{"compound": "Mn3Fe9Si4(113) slab", "space_group": "Amm2", "method": "r²SCAN", "surface energy [J/m²]": 1.9}
{"compound": "LiTa3O8", "space_group": "P21/c", "method": "the study of doping limits (r2SCAN, against HSE06's band edges)", "n-type doping limit below the conduction-band bottom [eV]": 0.21, "p-type doping limit above the valence-band top [eV]": 2.23}
{"compound": "Co3Ir2", "space_group": "C2/m", "method": "r²SCAN", "largest atomic moment [μB]": 2.09, "magnetisation [T]": 1.31, "size of the spin polarisation at Fermi level [%]": 49, "lead of parallel spins over the best other order [meV per magnetic atom]": 27}
{"compound": "Cs15LiPd8I16Cl32(010) slab", "space_group": "Cm", "method": "r²SCAN", "remark": "perhaps lowered by a distortion", "surface energy [J/m²]": 0.3}
{"compound": "ScZrC", "space_group": "R3", "method": "r²SCAN", "energy of formation [eV per atom]": -0.7}
{"compound": "1T-tantalum carbosulfide", "method": "HSE06", "calculated band gap [eV]": 0.0}
{"compound": "Mg4ZnSe5", "space_group": "R3m", "method": "the study of doping limits (r2SCAN+rVV10, against HSE06's band edges)", "n-type doping limit below the conduction-band bottom [eV]": -0.16}
{"compound": "Ba4ZrW2O12", "space_group": "R-3m", "method": "r²SCAN", "net moment [μB per atom]": 0.0}
{"compound": "Cs6Ga4W3Mo3Te14", "space_group": "Cm", "method": "r2SCAN+rVV10", "net moment [μB per atom]": 0.0}
{"compound": "YSb3Se6", "space_group": "P21/m", "method": "r2SCAN+rVV10", "energy of formation [eV per atom]": -0.8}
{"compound": "CsRu2As2", "space_group": "I4/mmm", "method": "r²SCAN", "energy of formation [eV per atom]": -0.5}
{"compound": "CuW2O6", "space_group": "Immm", "method": "r2SCAN+U", "volume [Å³ per atom]": 12}
{"compound": "PbY2S4", "space_group": "Cmcm", "method": "r²SCAN", "calculated band gap [eV]": 1.7}
{"compound": "NdAsO3", "space_group": "Pnma", "method": "r²SCAN", "volume [Å³ per atom]": 15}
{"compound": "B2CN2", "space_group": "P3m1", "method": "r²SCAN", "calculated band gap [eV]": 0.8}
{"compound": "CuHgPS4", "space_group": "Pna21", "system": "(210) surface", "method": "r²SCAN", "surface energy [J/m²]": 0.2}
{"compound": "orthorhombic lanthanum scandium oxide", "method": "r2SCAN+rVV10", "density [g/cm³]": 5.83, "energy above competing phases [meV/atom]": -72, "cohesive energy [eV/atom]": 7.28, "experiment": "density = 5.786 g/cm³ (perovskite, from unit-cell volume)"}
{"compound": "La4Gd12Al16O47", "space_group": "Pm", "method": "r²SCAN", "energy above competing phases [meV/atom]": 26, "cohesive energy [eV/atom]": 6.77}
{"compound": "Na4Ni7O16", "space_group": "P-1", "method": "PBEsol", "shear modulus [GPa]": 39, "Young's modulus [GPa]": 100}
{"compound": "Al3O4F", "space_group": "Cmcm", "method": "PBE0", "volume [Å³ per atom]": 10}
{"compound": "Fe2MnSi(112) slab", "space_group": "P42/mmc", "method": "r²SCAN", "work function [eV]": 4.1}
{"compound": "W32Mo2N35", "space_group": "Cmmm", "method": "r²SCAN", "shear modulus [GPa]": 227, "Young's modulus [GPa]": 563}
{"compound": "InTa4Se8", "space_group": "R3m", "method": "r²SCAN", "remark": "the magnetic order is undecided", "net moment [μB per atom]": 0.1}
{"compound": "MnHfN2", "space_group": "Pna21", "system": "(001) surface", "method": "r²SCAN", "remark": "may be polar", "surface energy [J/m²]": 1.8}
{"compound": "Si2SeS3", "space_group": "I41/acd", "method": "r²SCAN", "energy of formation [eV per atom]": -0.7}
{"compound": "CuIn2Ga2O7", "space_group": "P63/mmc", "method": "r²SCAN", "remark": "the magnetic order is undecided", "net moment [μB per atom]": 0.0}
{"compound": "Sr6SnO8", "space_group": "Fm-3m", "system": "ion: Cu, by: interstitial, directions: 1", "method": "HSE06 (on a learned potential's structures, which DFT didn't relax again where its forces were small, with any size correction from that potential's own relaxations, and in HSE06's lattice)", "remark": "here with no correction for the supercell's size", "migration barrier for interstitial Cu along the easiest path, by HSE06 [eV]": 2.46}
{"compound": "MoO2", "space_group": "P63/mmc", "system": "(0001) surface", "method": "r2SCAN+rVV10", "surface energy [J/m²]": 0.2}
{"compound": "La2Co14B", "space_group": "P42/mnm", "method": "r²SCAN", "bulk modulus [GPa]": 134}
{"compound": "Ni3Pd", "space_group": "Pmma", "method": "r²SCAN", "largest atomic moment [μB]": 0.89, "magnetisation [T]": 0.66, "size of the spin polarisation at Fermi level [%]": 77, "lead of parallel spins over the best other order [meV per magnetic atom]": 28, "experiment": "Ni0.75Pd0.25 (alloy, Fm-3m): saturation moment per atom = 0.59 μB"}
{"compound": "Ga3O4F", "space_group": "P-3", "method": "r2SCAN+rVV10", "volume [Å³ per atom]": 10}
{"compound": "RhTe2", "space_group": "Pa-3", "system": "(110) surface", "method": "r2SCAN+rVV10", "surface energy [J/m²]": 0.8}